Mg3CdO4 (C2/m) | MACE-MPA-0 (machine-learned potential) | volume: 10.7 A^3/atom
Sn2GeSi (P-4m2), at 3 GPa | LDA | volume: 25.4 A^3/atom
In4AlGaAs4Sb2 (P3m1), -2.4% uniaxial strain along [1-100] | r²SCAN | volume: 28.4 A^3/atom
Zr3Pb2CaO9 (Amm2), uniaxial [010] strain of -1% | MACE-MPA-0 (machine-learned potential) | volume: 15.1 A^3/atom
RuSr2O2S2 (Imm2), biaxially strained by -1% in the (001) plane | r²SCAN | volume: 18.1 A^3/atom
Al3As2Sb (Imm2) | PBE | volume: 25.6 A^3/atom
body-centered cubic platinum | r²SCAN | volume: 15.5 A^3/atom; vs experiment: Pt (Fm-3m): volume = 15.09 Å³/atom (diffraction)
ordered HgSe0.2Te0.8 (Cm), biaxially strained by +0.5% in the (001) plane | PET-OMat-S+D3(BJ) (machine-learned potential) | volume: 34.1 A^3/atom
ZrMg7 (Fm-3m) | MACE-MPA-0 (machine-learned potential) | volume: 22.8 A^3/atom
ordered Hf0.5Ti0.5O2 (Pmmn) | MACE-MPA-0 (machine-learned potential) | volume: 10.8 A^3/atom
AlTlLi2 (Fm-3m) | PBE | volume: 18.3 A^3/atom
Cr4ScAs2 (P42/mnm) | PBE | volume: 14.0 A^3/atom
2H-copper gallium oxide | PBEsol | volume: 11.0 A^3/atom; vs experiment: CuGaO2 (R-3m): volume = 11.32 Å³/atom (diffraction)
ordered W0.5Mo0.5 (Cmmm), biaxially strained by +0.8% in the (100) plane | r²SCAN | volume: 16.0 A^3/atom
NbCrS4 (P-6m2), at 8 GPa | LDA (remark: doubtful) | volume: 15.0 A^3/atom
ZrSeTe (P-6m2) | rev-vdW-DF2 | volume: 27.7 A^3/atom
W2Ti (Cmmm), biaxially strained by -0.75% in the (001) plane | MACE-MPA-0 (machine-learned potential) | volume: 16.0 A^3/atom
Ni4CaO8 (R-3m) | PBE | volume: 12.2 A^3/atom
ordered GeSe0.5Te0.5 (R-3m) | PBE | volume: 25.1 A^3/atom
CuPt7 (Fm-3m) | GFN1-xTB (tight binding) | volume: 16.8 A^3/atom; vs experiment: volume = 14.77 Å³/atom (diffraction)
MgFBr (P63/mmc), -1.2% uniaxial strain along [1-100] | LAK | volume: 22.8 A^3/atom
silver orthovanadate (Ag3VO4) (C2/c), biaxially strained by -2.25% in the (001) plane | PET-OMAD-S+D3(BJ) (machine-learned potential) | volume: 13.1 A^3/atom; vs experiment: unstrained Ag3VO4 (C2/c): volume = 14.55 Å³/atom (153 K, diffraction)
AgAl (Cmmm) | PBE | volume: 17.3 A^3/atom; vs experiment: AgAl (R-3m): volume = 17.18 Å³/atom (diffraction)
MoTaS3Se (P3m1) | PBE+D3(BJ) | volume: 18.7 A^3/atom